As measured, unstrained SiO2 (P41212) has a volume of 14.27 Å³/atom (diffraction). HSE gives α-cristobalite SiO2 (P41212) (+2% biaxial strain in the (110) plane) a volume per atom of 15.8 Å^3/atom.
MACE-MPA-0 (machine-learned potential) predicts that Pb2RbCsSTe2 (Cm) (remark: doubtful: it relaxed to a cell whose proportions differ from the given one's by over 8%) has a volume per atom of 45.1 Å^3/atom.
N12 predicts that In2Au3Sc2 (R-3m) has a volume per atom of 20.8 Å^3/atom.
r2SCAN+SOC predicts that Zr4Pt3HfN2 (Fmmm) has a volume per atom of 16.8 Å^3/atom.
optB88-vdW predicts that CdAg2SiSe3Te (Cm) has a volume per atom of 28.1 Å^3/atom.
HSE predicts that Ru2WNbTa2 (Cmmm) (+1.5% uniaxial strain parallel to [001]) has a volume per atom of 16.0 Å^3/atom.
r²SCAN gives Ti2HfScN4 (P2/m) a volume per atom of 10.4 Å^3/atom.
HSE gives CdNiYSi2 (I-4m2) a volume per atom of 17.2 Å^3/atom.